Calculated properties

According to DFT (PBEsol), InAuI2 (space group C2/m) (+1% uniaxial strain along [100], other dimensions held) (remark: doubtful: the gap is so narrow that the bands may be crossed or inverted) has a computed energy gap of 0.11 eV.

According to GW (G0W0 from r²SCAN), Cs2AgBr (space group P4/mmm) (on the lattice of Cs2AgI) has a computed energy gap of 2.14 eV.

According to DFT (r2SCAN), Ca3Zn2Ga (space group P4/mmm) (+0.5% biaxial strain in the (100) plane) has a computed energy gap of 0.00 eV.

At the DFT (PBEsol) level, Tl2NbIO6 (space group R3m) shows a computed energy gap of 2.57 eV.

At the MGGAC level, double perovskite Ba2ScTaO6 shows a computed energy gap of 3.86 eV. Experiment gives it a band gap of 4.66 eV (powder, diffuse reflectance).

At the BEEF-vdW level, CaAg2O4 (space group I4_1/a) shows a computed energy gap of 0.90 eV.

At the hybrid DFT (HSE06) level, Cd3HgZn2Te6 (space group Cm) (+3% biaxial strain in the (100) plane, other dimensions held) shows a computed energy gap of 1.08 eV.

According to DFT (PBEsol), Ti3Bi2 (space group R-3m) has a computed energy gap of 0.00 eV.

At the DFT (PBEsol) level, Nb2IrPt5 (space group I4/mmm) (-3% uniaxial strain along [100], other dimensions held) shows a computed energy gap of 0.00 eV.

At the AM05 level, IrRh3 (space group P-6m2) shows a computed energy gap of 0.00 eV.

According to r²SCAN0, ordered Ca0.25Sr0.75S (space group Cmmm) has a computed energy gap of 4.38 eV.

At the MS-B86bl level, ordered In0.25Ga0.75N (space group Amm2) shows a computed energy gap of 0.84 eV. Experiment gives In0.25Ga0.75N (alloy, P63mc) a band gap of 2.55 eV (film, 105 nm, 295 K, optical transmission).